Calculated properties

cristobalite-type BAsO4 (I-4), at 5 GPa
functional: PBEsol
dilatation ΔV/V: -8.234 %

rock salt RbBr, external pressure of 4.5 GPa
functional: PBEsol
remark: without LO-TO splitting
highest-frequency Γ mode without LO–TO splitting: 130 cm-1
lab value: RbBr (Fm-3m): highest zone-centre phonon 88 cm⁻¹ (film, far-infrared transmission)

CaCAs2 (R-3m, #166)
functional: PET-OMat-S (machine-learned potential)
Hill-averaged shear modulus G_H: 4.71 GPa
Young's modulus (Voigt–Reuss–Hill average): 13.33 GPa
elastic stiffness c11: 30.54 GPa
elastic stiffness c12: 19.87 GPa
elastic stiffness c13: 21.51 GPa
elastic stiffness c33: 64.75 GPa

GaAl3N4 (I-42m)
functional: GLLB-SC
CBM effective mass: 0.30 mₑ

HfSiC2 (R3m, #160), (0001)-plane biaxial strain: +1%
functional: PBEsol
ΔE vs. the undeformed cell: 2.440 meV/atom
mean in-plane stress (negative in compression): 3.220 GPa

CuWAl6 (P4/mmm)
functional: r2SCAN
electronic DOS in a window of about ±0.2 eV centered on the Fermi energy: 0.580 states/eV per atom
Hill-averaged shear modulus G_H: 31.00 GPa
Young's modulus (Voigt–Reuss–Hill average): 85.86 GPa
elastic stiffness c11: 172.2 GPa
elastic stiffness c12: 122.2 GPa
elastic stiffness c13: 85.58 GPa

Mo3Ti (Pm-3n, #223)
functional: LDA
electronic DOS in a window of about ±0.2 eV centered on the Fermi energy: 0.923 states/eV per atom

LaZn (Pm-3m, #221)
functional: WC
average volume per atom: 25.0 A^3/atom
lab value: volume 26.37 Å³/atom (diffraction)

ZnTe, +3% [111] uniaxial strain
functional: PBEsol
shear sound speed (polycrystalline): 2.058 km s⁻¹
elastic-constant Debye temperature T_D: 223.8 K
lab value: unstrained ZnTe (cubic, F-43m): Debye temperature 225 K (single crystal)

AlZrC2 (R-3m)
functional: r2SCAN
ρλ perpendicular to the c-axis: 7.531 10⁻¹⁶ Ω m²
ρ × λ parallel to the c axis: 9.016 10⁻¹⁶ Ω m²

delafossite CuAlO2 (R-3m, #166), +1% (0001) biaxial strain, out-of-plane dimension fixed
functional: rigid-ion Morse (force field)
lowest zone-centre optic mode frequency (negative when imaginary): -77.67 cm-1

T2-MgAl2C2, (11-20)-plane biaxial strain: +1.6%
functional: PBE+D3(BJ)
average volume per atom: 11.5 A^3/atom
lab value: unstrained MgAl2C2 (P-3m1): volume 11.49 Å³/atom (298 K, diffraction)

AlN, +4.5% (0001) biaxial strain, out-of-plane dimension fixed
functional: LDA (VWN)
calculated E_g: 3.24 eV
lab value: unstrained AlN (2H, P63mc): band gap 6.05 eV (direct)

Cu2O (Pn-3m, #224), +1% [001] uniaxial strain
functional: PET-OMat-S (machine-learned potential)
ΔE vs. the undeformed cell: -0.103 meV/atom
σ_uniaxial (tensile > 0): -0.230 GPa

NaPCO (R3m)
functional: PBEsol
average volume per atom: 20.7 A^3/atom

matlockite PbFCl
functional: PBEsol
calculated direct gap E_g,dir: 3.362 eV
lab value: band gap 5.2 eV (single crystal, reflection spectroscopy)

WMoCSi (P3m1, #156)
functional: PBEsol
elastic-constant Debye temperature T_D: 573.3 K

CaCd (R-3m)
functional: LDA
electronic DOS in a window of about ±0.4 eV centered on the Fermi energy: 0.634 states/eV per atom

TiP2 (P6/mmm, #191)
functional: r2SCAN
electronic DOS in a window of about ±0.2 eV centered on the Fermi energy: 0.915 states/eV per atom
⟨v_F⟩: 4.675 10⁵ m/s

layered LiCoO2, (0001)-plane biaxial strain: -1.5%
functional: RPBE
ΔE vs. the undeformed cell: 4.509 meV/atom
mean in-plane stress (negative in compression): -5.906 GPa

MgZn2SeTe2 (I-4m2, #119)
functional: PET-OMat-S+D3(BJ) (machine-learned potential)
Hill-averaged shear modulus G_H: 18.37 GPa
Young's modulus (Voigt–Reuss–Hill average): 48.82 GPa
elastic stiffness c11: 79.84 GPa
elastic stiffness c12: 22.06 GPa
elastic stiffness c13: 39.49 GPa
elastic stiffness c33: 66.08 GPa

breithauptite (NiSb) (P63/mmc), -3% uniaxial strain along [0001]
functional: PBEsol
electron-phonon resistivity at 300 K: 9.4 μΩ·cm

Li2PtIn (F-43m, #216)
functional: PBEsol
density: 8.644 g cm⁻³
mean nearest-neighbor separation: 2.723 Å
unit-cell edge length a: 6.290 Å
average distance from the Pt site to its 8 nearest neighbors: 2.723 Å

NbRu2Ti (Fm-3m)
functional: PET-OMAD-S (machine-learned potential)
Hill-averaged shear modulus G_H: 71.28 GPa
Young's modulus (Voigt–Reuss–Hill average): 193.4 GPa
elastic stiffness c11: 305.7 GPa
elastic stiffness c12: 184.2 GPa
elastic stiffness c44: 79.30 GPa
ν_VRH: 0.356

MgZnO2 (P4/mmm), +1.6% biaxial strain in the (110) plane
functional: PBEsol
average volume per atom: 9.7 A^3/atom

Ag2HgI4 (P-42m, #111)
functional: PBEsol
remark: without LO-TO splitting
highest-frequency Γ mode without LO–TO splitting: 125 cm-1

ZrAu2 (I4/mmm, #139)
functional: PBEsol
electronic DOS in a window of about ±0.2 eV centered on the Fermi energy: 0.541 states/eV per atom
⟨v_F⟩: 2.479 10⁵ m/s
Hill-averaged shear modulus G_H: 36.28 GPa
Young's modulus (Voigt–Reuss–Hill average): 101.5 GPa
elastic stiffness c11: 179.7 GPa
elastic stiffness c12: 176.1 GPa

zinc-blende AlAs (F-43m), +0.8% uniaxial strain along [001]
functional: revPBE
ΔE vs. the undeformed cell: 0.351 meV/atom
σ_uniaxial (tensile > 0): 0.595 GPa

face-centered cubic La
functional: PBEsol
remark: doubtful
mean coefficient of linear thermal expansion at room temperature: 2.171 ppm/K
lab value: La (P63/mmc): linear thermal expansion coefficient 5 10⁻⁶/K (293 to 313 K)

fluorite-type PtIn2
functional: r2SCAN
electron-phonon resistivity at 300 K: 5.8 μΩ·cm

ordered Ga0.5Al0.5P (P3m1, #156)
functional: RPBE
remark: without LO-TO splitting
highest-frequency Γ mode without LO–TO splitting: 416 cm-1

marcasite-type FeSe2 (Pnnm, #58)
functional: LDA (VWN)
calculated E_g: 0.27 eV
lab value: band gap 0.9 eV